Computed values

We ran LDA on the (100) surface of MnFeAl2 in I-4m2 (7.2 Å film) and found that its magnetic moment is 1.21 μB/atom.
When the (11-20) surface of MnFe3Ni in R3m (6.1 Å film) is calculated with r2SCAN, the magnetic moment is 2.56 μB/atom.
We ran PBEsol+SOC on the (100) surface of CoPt₃Ni₂ in C2/m (film thickness 6.5 Å) and found that its magnetic moment is 0.75 μB/atom.
We ran PBEsol on the (112̄0) surface of CoNi₅ in P6̄m2 (film thickness 7.3 Å) and found that its magnetic moment is 0.86 μB/atom.
We ran rVV10 on VPt3S2Se6 in Pm and found that its magnetic moment is 0.11 μB/atom.
We ran HSE06 on Fe₂Co₂Al₇ in C2/m and found that its magnetic moment is 0.56 μB/atom.
When a sheet of CrSb3S8 in R-3m (1 layer) is calculated with HSE03, the magnetic moment is 0.14 μB/atom.
When the (110) surface of beta-RbCrCl₃ in C2/m (film thickness 12.0 Å) is calculated with r2SCAN (remark: not the ground state), the magnetic moment is 0.80 μB/atom.
We ran AM05 on FeRuCoNi in Fmmm and found that its magnetic moment is 0.79 μB/atom.
We ran AM05 on the (11-20) surface of Pd2NiAu in R-3m (5.5 Å film) and found that its magnetic moment is 0.35 μB/atom.
We ran rVV10 on VPt₂SSe₅ in Cm and found that its magnetic moment is 0.12 μB/atom.
We ran r2SCAN on the (010) surface of HfTi₂CrC₄ in C2/m (film thickness 4.6 Å) and found that its magnetic moment is 0.09 μB/atom.
When the (112̄0) surface of Co₂Pt₂Ni₃ in R3m (film thickness 5.2 Å) is calculated with r2SCAN, the magnetic moment is 1.03 μB/atom.
We ran PBEsol on UPt in Cmcm (remark: doubtful: this method may have relaxed the cell to another structure than the given one) and found that its magnetic moment is 0.46 μB/atom. Measurements on it find a saturation moment per atom of 0.113 μB (CrB type).
We ran optB88-vdW on rock-salt plutonium monoantimonide and found that its magnetic moment is 2.50 μB/atom. When it is measured, the net moment is 0.335 μB/atom (by magnetisation measurements).
We ran HSE12 on the (101) surface of FePt₅Zn₄ in P4/mmm (film thickness 11.1 Å) and found that its magnetic moment is 0.38 μB/atom.
When Ce₆Ge₃Br₄Cl₂ in C2/m is calculated with rev-vdW-DF2, the magnetic moment is 0.36 μB/atom.
We ran PBEsol on the (001) surface of rutile VO2 in P42/mnm (7.0 Å film) and found that its magnetic moment is 0.20 μB/atom.
We ran r2SCAN+rVV10 on the (101̄0) surface of WCo₄Al in P3̄m1 (film thickness 8.0 Å) and found that its magnetic moment is 1.12 μB/atom.
We ran PBEsol on the (001) surface of Pu₂Pt in Pnma (film thickness 18.4 Å) and found that its magnetic moment is 3.87 μB/atom.
We ran HISS on the (110) surface of Co₂Ni₂GeSi₃ in Fmm2 (film thickness 11.0 Å) and found that its magnetic moment is 0.27 μB/atom.
When SrI2-type europium(II) iodide is calculated with r2SCAN, the magnetic moment is 2.33 μB/atom.
When the (112̄0) surface of Mn₂Fe₅Co in P6̄m2 (film thickness 3.7 Å) is calculated with HSE06 (remark: doubtful: the cells may differ in a second way, such as a distortion that only some of them made, so their differences needn't come from the stated change), the magnetic moment is 2.90 μB/atom.
When the (0001) surface of plutonium trichloride (PuCl₃) in P6₃/m (film thickness 8.3 Å) is calculated with PBEsol, the magnetic moment is 1.25 μB/atom.
We ran LDA on the (100) surface of Ir₂Co in C2/m (film thickness 9.3 Å) and found that its magnetic moment is 0.58 μB/atom.
When the (101) surface of RbCo2Se2 in I4/mmm (3.7 Å film) is calculated with PBEsol, the magnetic moment is 0.46 μB/atom.
When potassium pentafluoromanganate(III) (K₂MnF₅) in P4/mmm is calculated with HSE06 (remark: not the ground state), the magnetic moment is 0.50 μB/atom.
When the (112̄0) surface of dhcp iron monohydride (film thickness 6.5 Å) is calculated with HSE06, the magnetic moment is 1.41 μB/atom.
We ran r2SCAN on RuCo₂Ni₂Al₅ in Cm and found that its magnetic moment is 0.20 μB/atom.
We ran HSE06 on the (001) surface of chromium antimony trisulfide (CrSbS₃) in Pnma (film thickness 6.3 Å) and found that its magnetic moment is 0.60 μB/atom.
When FeBi₂ in I4/mcm is calculated with r2SCAN, the magnetic moment is 0.87 μB/atom.
We ran r2SCAN-L on MnAu₄Zn₃ in P4/mmm (remark: not the ground state) and found that its magnetic moment is 0.52 μB/atom.